CdCsSe$_3$Tb (space group Cmcm) / rev-vdW-DF2 / lattice constant a: 4.260 angstrom / b-axis lattice constant: 15.843 angstrom / c-axis lattice parameter: 11.083 angstrom [measured: a = 4.261, b = 15.832, c = 11.11 Å (153 K, diffraction, on the paper's own axes)]
BiSbSe$_2$Te (space group R3m) / DFT-LDA / cell volume per atom: 28.1 Å³ per atom
RbCoF3 (space group Pm-3m) / r2SCAN+U (remark: in its own antiferromagnetic order) / net spin moment: 0.00 μB/atom
rock-salt SmTe, 4f in valence / LDA+U / lattice constant a: 6.420 angstrom [measured: a = 6.595 Å (NaCl type)]
LuPd3 (space group Pm-3m) / optB86b-vdW / ΔH$_f$: -0.91 eV atom⁻¹
Rb3Nb2AsSe11 (space group Cc) / MS2 / ΔH$_f$: -0.80 eV atom⁻¹
Mn$_3$O$_4$ (space group I4$_1$/amd) / PBE0 / Mn spin moment: 4.05 μ_B [measured: ordered moment = 4.2 μB (give or take 0.1, for Mn²⁺ on the tetrahedral site, the largest, at 10 K, by neutron diffraction, on a powder of the natural mineral)]
As$_2$Zn$_3$ (space group P4$_2$/nmc), geometry optimized with r2SCAN / r2SCAN with independent particles and HSE06's gap, where absorption reaches 1 per μm / theoretical optical band gap: 1.16 eV [measured: As2Zn3 (α): band gap = 0.93 eV (298 K)]